Task: estimate the HSE result for orthorhombic BaCaZr$_{2}$O$_{6}$ [Imm2, no. 44].
Answer: computed direct gap E$_{g}$,dir 5.331 eV

Task: estimate the LDA (VWN) result for CuAl2-type CuIn$_{2}$.
Answer: electronic density of states near the Fermi level (within about 0.2 eV) 0.382 states/eV per atom

Task: estimate the r²SCAN result for tetragonal BaCu$_{2}$B$_{2}$ [I4/mmm, no. 139].
Answer: c-axis resistivity–mean free path product 20.11 10⁻¹⁶ Ω m²

Task: estimate the MS-B86bl result for orthorhombic SrSnAs [Cmcm, no. 63] (remark: doubtful: it includes the strain energy of another functional's geometry).
Answer: formation energy per atom -0.6 eV/atom

Task: estimate the r2SCAN+rVV10 result for tetragonal Pd$_{2}$AgZn [P4/mmm, no. 123].
Answer: atomic volume 15 Å³ per atom

Q: What does HSE give for tetragonal SrAg$_{2}$Se$_{2}$ [I4/mmm, no. 139]?
A: The cell length a is 4.092 angstrom, the lattice parameter c is 14.18 angstrom, the ρ$_{calc}$ is 6.454 g cm⁻³ and the average distance from each atom to its closest neighbor is 2.893 angstrom.

Task: estimate the GGA-PBEsol result for CsTaO3 [Cmmm].
Answer: computed direct gap E$_{g}$,dir 2.302 eV

Task: estimate the PET-OMAD-S (machine-learned potential) result for trigonal Sn$_{3}$Sb$_{2}$Se$_{6}$ [P$\bar{3}$1m, no. 162].
Answer: formation energy per atom -0.3 eV/atom

Q: What does HSE give for tetragonal Ir$_{2}$InPb [P4/mmm, no. 123] (at the lattice parameters of Ir$_{2}$InGa)?
A: The electronic density of states near the Fermi level (within about 0.2 eV) is 0.226 states/eV per atom.

Q: What does mBEEF give for tetragonal ScPd$_{2}$Sb [I4/mmm, no. 139] (remark: doubtful: it relaxed to a cell whose proportions differ from the given one's by over 8%)?
A: The atomic volume is 17 Å³ per atom.

Q: What does GGA-PBEsol give for δ-WN [P-6m2] (+0.75% shear strain between [0001] and [1-100])?
A: The electronic density of states near the Fermi level (within about 0.2 eV) is 0.492 states/eV per atom, the average electron speed at the Fermi level is 7.340 10⁵ m/s, the energy relative to the unstrained structure is 0.215 meV atom⁻¹ and the shear stress is 0.920 GPa.

Task: estimate the HLE17 result for monoclinic BaAs$_{2}$P [C2/m, no. 12].
Answer: hole effective mass (harmonic mean over directions) 0.708 m0

Q: What does GGA-PBEsol give for ScHf3Ti2 [P-62m]?
A: The intrinsic resistivity at 300 K is 47 μΩ·cm.

Task: estimate the r2SCAN-L result for cubic MgPd$_{2}$Sn [Fm$\bar{3}$m, no. 225].
Answer: electronic density of states near the Fermi level (within about 0.2 eV) 0.355 states/eV per atom and average electron speed at the Fermi level 9.685 10⁵ m/s

Task: estimate the LAK result for WPt [Pmma].
Answer: atomic volume 16 Å³ per atom

Q: What does WC give for HfSeH2 [I4mm]?
A: The hole effective mass (harmonic mean over directions) is 0.324 m0.

Task: estimate the LDA result for monoclinic LaAlTe$_{2}$ [Pm, no. 6] (-3.6% strain along the [001] axis, no transverse cell relaxation).
Answer: minimum optical phonon frequency ω$_{min}$ at the Γ point (imaginary modes negative) 79.37 1/cm

Q: What does r²SCAN give for orthorhombic Fr$_{2}$CuAgO$_{4}$ [Amm2, no. 38] (uniaxially strained by +2% along [100])?
A: The energy relative to the unstrained structure is 3.812 meV atom⁻¹ and the uniaxial stress (+ tensile, − compressive) is 2.501 GPa.

Q: What does r2SCAN-L give for rhombohedral Zr$_{2}$BiSb [R3m, no. 160] (uniaxially strained by -1.5% along [0001])?
A: The electronic density of states near the Fermi level (within about 0.2 eV) is 0.321 states/eV per atom and the average electron speed at the Fermi level is 2.807 10⁵ m/s.

Task: estimate the r²SCAN result for Rh2ZnAl [P4/mmm].
Answer: electronic density of states near the Fermi level (within about 0.2 eV) 0.256 states/eV per atom and average electron speed at the Fermi level 7.822 10⁵ m/s

Task: estimate the r²SCAN result for SiTeS [I212121].
Answer: v$_{L}$ (polycrystal) 3.543 km s⁻¹, polycrystalline transverse sound velocity 2.148 km s⁻¹ and θ$_{D}$ from the mean sound velocity 230.9 K

Task: estimate the r²SCAN result for MgAlIn2 [F222].
Answer: electronic density of states near the Fermi level (within about 0.4 eV) 0.378 states/eV per atom, frequency of the highest optical mode at Γ in the computed cell 210.7 1/cm and mixing enthalpy with respect to I4/mmm MgIn$_{3}$ and I4/mmm MgAl$_{3}$ 68.61 meV atom⁻¹

Q: What does PET-OMAD-S (machine-learned potential) give for trigonal GaAl$_{2}$Sb$_{3}$ [P3m1, no. 156] (pressure: 4 GPa)?
A: The atomic volume is 27 Å³ per atom.

Task: estimate the MACE-MPA-0 (machine-learned potential) result for Mg2CdZnSe4 [Cm].
Answer: modulus of rigidity (Hill average) 17.45 GPa, E$_{VRH}$ 46.43 GPa, polycrystalline Poisson's ratio ν (Hill average) 0.331, v$_{L}$ (polycrystal) 4.071 km s⁻¹, polycrystalline transverse sound velocity 2.047 km s⁻¹ and θ$_{D}$ from the mean sound velocity 227.7 K

Task: estimate the GGA-PBEsol result for rhombohedral NaRhTe$_{2}$ [R$\bar{3}$m, no. 166].
Answer: K$_{0}$ 45 GPa

Task: estimate the PET-OMAD-S (machine-learned potential) result for orthorhombic GaAl$_{2}$P$_{3}$ [Immm, no. 71].
Answer: atomic volume 16 Å³ per atom

Task: estimate the HSE result for monoclinic Cs$_{4}$Cu$_{4}$TeSe$_{3}$ [Cm, no. 8].
Answer: ρ$_{calc}$ 4.041 g cm⁻³, average distance from each atom to its closest neighbor 2.768 angstrom, cell length a 11.24 angstrom, lattice constant b 10.63 angstrom, lattice parameter c 8.401 angstrom and interaxial angle β in the conventional cell 109.5 deg

Measurements on SnSe (Fm-3m) find a volume of 27.27 Å³/atom (diffraction).
Q: What does r2SCAN+rVV10 give for tetragonal SnSe [I4/m, no. 87]?
A: The atomic volume is 33 Å³ per atom.

Task: estimate the GGA-PBEsol result for PtRhIn2 [P4/mmm].
Answer: intrinsic resistivity at 300 K 9 μΩ·cm

Q: What does LDA give for hexagonal Fe$_{3}$GaSi$_{2}$ [P6/mmm, no. 191] (ε$_{biax}$ = +1.6% in the (0001) plane)?
A: The magnetic moment per atom is 0.0 μB per atom.

Q: What does r²SCAN give for K2NiF4-type Ba$_{2}$ZrO$_{4}$ (ε$_{biax}$ = -3% in the (001) plane)?
A: The minimum optical phonon frequency ω$_{min}$ at the Γ point (imaginary modes negative) is 92.40 1/cm, the average electronic part of the relative permittivity is 4.186, the long-wavelength refractive index n$_{∞}$ averaged over polarisation directions is 2.046 and the double refraction (n$_{e}$ − n$_{o}$) is 0.004.

In experiments on Ag0.5Au0.5 (alloy, Fm-3m), the formation enthalpy is -0.95 kcal/mol (solid solution).
Task: estimate the r2SCAN+D4 result for tetragonal AuAg [P4/nmm, no. 129] (remark: doubtful: it includes the strain energy of another functional's geometry).
Answer: formation energy per atom 0.0 eV/atom